Computed values

formula & symmetry & theory & remark & energy of formation [eV/atom] & measured \\
\hline
ZrRuGa & #74 & r²SCAN-L & doubtful: it includes the strain energy of another functional's geometry & -0.5 & - \\
Sn2GePb5 & P3m1 & LAK & - & 0.2 & - \\
Ca2CuPt3 & #166 & r2SCAN & - & -0.9 & - \\
Sn3PbGe4Si4 & #1 & r2SCAN & - & 0.1 & - \\
Cu2CdTiS2Se2 & Fmm2 & MS0 & doubtful: it includes the strain energy of another functional's geometry & -0.6 & - \\
CrFe5Pd4 & #65 & RPA@PBEsol & doubtful: it includes the strain energy of another functional's geometry & 0.0 & - \\
YCu2Si & #194 & HSE06 & - & -0.5 & - \\
CuZn3Te4 & #215 & HSE06 & - & -0.4 & - \\
Ca4GeP & #123 & PBEsol & - & -0.8 & - \\
ordered KSe0.75S0.25 & #156 & r2SCAN & - & -1.1 & - \\
Ag2ZnSiS2Te2 & #42 & PET-OMAD-S (machine-learned potential) & - & -0.2 & - \\
L12 CrNi3 & Pm-3m & r2SCAN & - & 0.0 & - \\
Sn2GeSSe5 & P3m1 & LDA & - & -0.3 & - \\
ordered SrSe0.25Te0.25S0.5 & #65 & LDA+SOC & - & -2.1 & - \\
TiMo2Pt & Ama2 & HSE06 & doubtful: it includes the strain energy of another functional's geometry & -0.4 & - \\
Hg4Zn3Se2Te5 & R3m & PET-OMat-S (machine-learned potential) & - & -0.3 & - \\
FePt3 & P4/mmm & HSE06 & - & -0.5 & FePt3 (Pm-3m): formation enthalpy -82.6 kJ/mol (give or take 0.024) \\
HfSnO4 & #12 & BEEF-vdW & - & -2.4 & - \\
Ba2AgCuBi2 & P-6m2 & PBEsol+D3(BJ) & - & -0.6 & - \\
MgLi2SnSSe3 & #8 & BEEF-vdW & - & -1.0 & - \\
LiTaOsGe & #216 & MS0 & - & -0.4 & - \\
Cs2Mg2Au2Se3S & Cm & PBEsol & - & -1.0 & - \\
GaAl3P2Sb2 & Cm & BEEF-vdW & - & -0.3 & - \\
Pb2SnS2Te & #156 & HSE06 & doubtful: it includes the strain energy of another functional's geometry & -0.4 & - \\